Computed values

1. δ-GaSe: r2SCAN+rVV10 highest hole effective mass in any crystal direction 1.59 m_e, splitting between the top two valence bands at the VBM 0.79 eV, minimum energy separation to the next conduction band for states near the CBM 0.01 eV, minimum energy spacing between the highest and second-highest valence bands near the band edge 0.35 eV, mean in-plane effective mass of electrons me* 0.28 m_e; vs lab value: GaSe (P63mc): hole mass 1.33 m_e (film, 2 layers, in the basal plane, room-temperature ARPES)
2. triclinic HgPSe2S in No. 2: DFT-r2SCAN highest hole effective mass in any crystal direction 5.80 m_e, splitting between the top two valence bands at the VBM 0.45 eV, minimum energy separation to the next conduction band for states near the CBM 0.40 eV, minimum energy spacing between the highest and second-highest valence bands near the band edge 0.37 eV, effective mass of holes in the lightest intralayer direction at the r2SCAN level 0.27 m_e, intralayer anisotropy factor of mh* (largest/smallest, r2SCAN functional) 16.7